PET-OMat-S (machine-learned potential) gives Cd4S3Te (Amm2, no. 38) ((010) in-plane biaxial strain of +2%) an atomic volume of 29.2 Å^3/atom.
PW91 predicts that rock-salt GeSe (Fm-3m) (at 6 GPa) has an atomic volume of 20.9 Å^3/atom. In the lab, GeSe (Pnma) at ambient pressure shows a volume of 22.91 Å³/atom (diffraction).
MACE-MPA-0 (machine-learned potential) gives ScPb2PS6 (Fm-3m) an atomic volume of 21.5 Å^3/atom.
GGA-PBEsol predicts that In4NPAs2 (Cm, no. 8) has an atomic volume of 23.8 Å^3/atom.
GGA-PBEsol predicts that GePbO2 (P4mm, no. 99) (under an applied pressure of 3 GPa) has an atomic volume of 15.0 Å^3/atom.
PBE+D3(BJ) predicts that B6N5P (Amm2) has an atomic volume of 10.0 Å^3/atom.
PBE+D3 gives In4TeSe2S (P3m1, no. 156) an atomic volume of 30.9 Å^3/atom.
WC gives Sr2ZrPbO6 (P4/mmm) an atomic volume of 14.8 Å^3/atom.